First-principles data

Crystal, Symmetry, System, Method, Result, measured
HfTi2Au9, P-3m1, -, MACE-MPA-0 (machine-learned potential), volume 18.1 A^3/atom, -
GaAlBP₃, P3m1, -, DFT-PBEsol, elastic constant C13 51.81 GPa; elastic constant C33 241.9 GPa; elastic constant C44 52.10 GPa; Voigt-Reuss-Hill Poisson ratio ν_VRH 0.248; calculated Vickers hardness (empirical relation) 9.081 GPa; polycrystalline P-wave velocity 7.479 km s⁻¹, -
Hf₂InN, P6₃/mmc, -, AM05, volume 16.3 A^3/atom, -
TiAu₂, I4/mmm, -, DFT-PBEsol, density of states N(E) averaged over approximately E_F ± 0.2 eV 0.619 states/eV per atom; mean magnitude of the group velocity on the Fermi surface 2.036 10⁵ m/s; spin polarisation near the Fermi level 29.88 %; highest spin moment of any atom 0.235 μB, -
Hf3Sc3Ru4Ga2, I4/mmm, -, r2SCAN+D3(BJ), density of states N(E) averaged over approximately E_F ± 0.4 eV 0.277 states/eV per atom; mixing energy relative to Sc₃Ru₂Ga and Hf₃Ru₂Ga in the P4/mmm structure -63.25 meV atom⁻¹, -
SrCaPt3Zn, R3m, +0.75% uniaxial strain along [1-100], BEEF-vdW, density of states N(E) averaged over approximately E_F ± 0.2 eV 0.323 states/eV per atom; ΔE vs. the undeformed cell 0.437 meV atom⁻¹; stress along the uniaxial loading direction (positive for tension) 0.939 GPa, -
MoCu6Al, P4/mmm, -, PET-OMat-S (machine-learned potential), volume 12.8 A^3/atom, -
In₃AlP₄, R3m, cell parameters taken from In₃AlAs₄, DFT-HSE06, calculated E_g (direct) 1.171 eV, "In3AlP4 (alloy, P63mc): band gap 2.05 eV (nanostructure, 300 K, cathodoluminescence)"